DFT results

With r²SCAN, we obtain for HfTi3Nb2N6 in #156 (at a pressure of 2 GPa) a mean atomic volume of 10.2 Å³/atom.
Calculations on Au2In in #139 with LDA (remark: doubtful) yield a ⟨v_F⟩ of 11.26 10⁵ m/s.
With LDA, we obtain for monoclinic ZrO2 in P21/c (+1.5% biaxial strain in the (001) plane) (remark: doubtful) a harmonic average of the effective mass of holes over crystal directions of 2.242 m0.
With PET-OMat-S (machine-learned potential), we obtain for AuBiS2 in #38 a mean atomic volume of 22.3 Å³/atom.
Calculations on NbSiC2 in #156 (P3m1 ordering, 25% unlike pairs) with PBEsol yield a ΔE_f of 0.04 eV/atom.
Calculations on BiSbTe3 in #166 (R-3m ordering, 0% unlike pairs) with SevenNet-0+D3(BJ) (machine-learned potential) yield a mean atomic volume of 32.4 Å³/atom.
Calculations on CdI2-type tin diselenide (-0.75% [0001] uniaxial strain) with MACE-MPA-0+D3(BJ) (machine-learned potential) yield a lowest zone-center optical phonon frequency (negative if imaginary) of 117.8 cm-1.
Measurements on CdSe (P63mc) find a bulk modulus of 53 GPa (wurtzite). Calculations on cadmoselite (cadmium selenide) with PET-OMat-S (machine-learned potential) yield a bulk modulus B of 45 GPa.